First-principles data

| compound | space group | system | theory | remark | atomic volume [A^3/atom] | expt. |
|---|---|---|---|---|---|---|
| HgPb$_{5}$S$_{6}$ | No. 12 | +1.6% (001) biaxial strain | HSE | - | 26 | - |
| AuMg$_{4}$Rh | No. 65 | - | vdW-DF3-opt2 | - | 18 | - |
| AlAs$_{2}$Ga$_{4}$Sb$_{3}$ | No. 44 | +1% (100) biaxial strain | r²SCAN | - | 27 | - |
| NaLiTa2O6 | R3 | R3 order with 50% unlike pairs | r²SCAN+D3(BJ) | - | 12 | - |
| Ca2FeN2 | C2/m | - | r²SCAN | not the ground state | 15 | - |
| MnGaGe | P4/nmm | no spin | r²SCAN | - | 15 | - |
| AlC$_{4}$Cs$_{2}$GaO$_{12}$ | No. 2 | - | r²SCAN | - | 13 | - |
| Ta2GaC MAX phase | P63/mmc | at 16 GPa | GGA-PBEsol | - | 13 | - |
| Ge$_{6}$Si$_{5}$Ta | No. 21 | - | GFN1-xTB (tight binding) | - | 23 | - |
| MgHgZnSe3 | P63mc | at 6 GPa | HSE | - | 24 | - |
| HfNb$_{2}$P | No. 63 | - | PET-OMat-S (machine-learned potential) | - | 18 | - |
| CuPtSr$_{2}$ | No. 194 | -3% (0001) biaxial strain | HSE | - | 31 | - |
| Al$_{3}$CoNi$_{2}$ | No. 156 | - | AM05 | - | 12 | - |
| CrMoRu$_{6}$ | No. 187 | under uniaxial strain of +3% in the [11$\bar{2}$0] direction | GGA-PBEsol | - | 14 | - |
| CaSnBi2O8 | Cmm2 | - | GGA-PBEsol | - | 14 | - |
| Mo$_{5}$NbTi$_{2}$ | No. 139 | - | PET-OMAD-S (machine-learned potential) | - | 16 | - |
| BaGeIrO$_{6}$ | No. 149 | - | N12 | - | 14 | - |
| Ta2WN3 | P3 | -3% biaxial strain in the (0001) plane | r²SCAN | - | 11 | - |
| ordered Ga$_{0.5}$Al$_{0.5}$Bi | No. 25 | +1.5% (001) biaxial strain | r²SCAN | - | 33 | - |
| CuNiPd$_{2}$Sn$_{4}$ | No. 12 | - | GGA-PBEsol | - | 19 | - |
| Hg$_{3}$SSe$_{2}$ | No. 156 | - | PET-OMAD-S (machine-learned potential) | - | 28 | - |
| VRhTe | F-43m | - | SOGGA | - | 18 | - |
| K4InBrCl4 | Cm | +2.4% biaxial strain in the (001) plane | GGA-PBEsol | - | 32 | - |
| Se$_{2}$SnTe$_{2}$Zr | No. 10 | - | rVV10 | - | 30 | - |
| RhTa | No. 51 | - | HSE | - | 16 | - |
| Al$_{5}$As$_{3}$InP$_{3}$ | No. 156 | - | GFN1-xTB (tight binding) | - | 22 | - |
| In$_{2}$S$_{2}$Te | No. 71 | - | PET-OMat-S (machine-learned potential) | - | 28 | - |
| B2 CoTi | - | - | PET-OMat-S (machine-learned potential) | - | 13 | - |
| CaIrO3 | P6322 | +0.5% biaxial strain in the (0001) plane | r²SCAN | - | 14 | unstrained CaIrO3 (Cmcm): volume 11.29 Å³/atom (2 K, diffraction) |
| BaSbO3 | C2/m | +2.25% uniaxial strain along [001] | r²SCAN | - | 15 | - |
| O$_{3}$PbPt | No. 63 | - | MACE-MPA-0 (machine-learned potential) | - | 14 | - |
| Cr$_{4}$V$_{3}$ | No. 148 | pressure: 2.5 GPa | BEEF-vdW | - | 12 | - |